Simulation summary

Formula  Space group  System  Method  Remark  Result  measured
rhombohedral Zr3N2 (zirconium nitride)  R-3c, No. 167  -  DFT-r2SCAN  -  cell parameter a 5.649 Å; length of lattice vector c 15.72 Å; volumetric mass density 6.921 g/cm³; average nearest-neighbor distance 2.268 Å  -
orthorhombic CaAgSb (calcium silver antimonide)  Pnma, No. 62  -  ωB97X  -  theoretical energy band gap 4.3 eV  -
tetragonal intermetallic Fe3Pt4Cu  P4/mmm, No. 123  -  EAM (force field)  -  stiffness matrix element C44 86.44 GPa; Poisson's ratio (Hill) 0.376; polycrystalline longitudinal sound velocity 4.165 km s⁻¹; transverse sound velocity vt of the polycrystalline aggregate 1.855 km s⁻¹; elastic-constant Debye temperature TD 266.1 K  -
tetragonal carbon dioxide (CO2)  P42/mnm, No. 136  under an applied pressure of 1 GPa  rVV10  -  electron effective mass m* 0.73 m₀  -
In4Ga2P5As  P3m1  +1.5% uniaxial strain along [1-100]  DFT-HSE06  -  theoretical lowest direct band-gap energy E_dir 0.834 eV; ΔE vs. the undeformed cell 1.753 meV/atom; σ (uniaxial, tension positive) 1.587 GPa  -
tetragonal intermetallic Fe7Pd  I4/mmm, No. 139  -  RPA@PBEsol  doubtful: it includes the strain energy of another functional's geometry  ΔHf 0.0 eV/atom  -
Co3Cu3Sn2  Pmmm  +2% uniaxial strain along [010]  TM  -  net spin moment 0.4 μB per atom  -
trigonal Li2ZrBr6 (lithium zirconium bromide)  P-31m, No. 162  -  HSE06+D3(BJ)  -  theoretical energy band gap 3.8 eV  -
tetragonal intermetallic V2Pb  I4/mmm, No. 139  -  vdW-DF-C09  -  volume 17 Å³ per atom  -
tetragonal intermetallic Nb4W5Co  P4/mmm, No. 123  -  PET-OMat-S (machine-learned potential)  without LO-TO splitting  highest Γ-point phonon frequency 249 cm⁻¹  -
fluorite-type silica  -  -  BKS (force field)  -  energy per atom referenced to the Pa-3 structure 388.8 meV/atom  -
Sr2Zn3Cd5  P-4m2  on the lattice of Sr2Zn3Al5  DFT-r2SCAN  -  theoretical energy band gap 0.0 eV  -
HfZrMo4O16  C2/m  +2% uniaxial strain along [100]  DFT-HSE06  -  theoretical lowest direct band-gap energy E_dir 4.318 eV  -
rhombohedral zinc aluminum selenide (ZnAl2Se4)  R-3m, No. 166  ε_biax = +3% in the (0001) plane  DD-r²SCANH  -  theoretical energy band gap 2.2 eV  ZnAl2Se4 (I-4): band gap = 3.52 eV (at 13 K, by optical spectroscopy, on a single crystal)
cubic intermetallic LiTaPtZn  F-43m, No. 216  -  DFT-PBEsol  without LO-TO splitting  highest Γ-point phonon frequency 423 cm⁻¹  -
triclinic C18H12F4  P-1, No. 2  -2% strain applied along the [010] axis  rVV10  -  ΔE vs. the undeformed cell -0.057 meV/atom; σ (uniaxial, tension positive) -0.088 GPa  -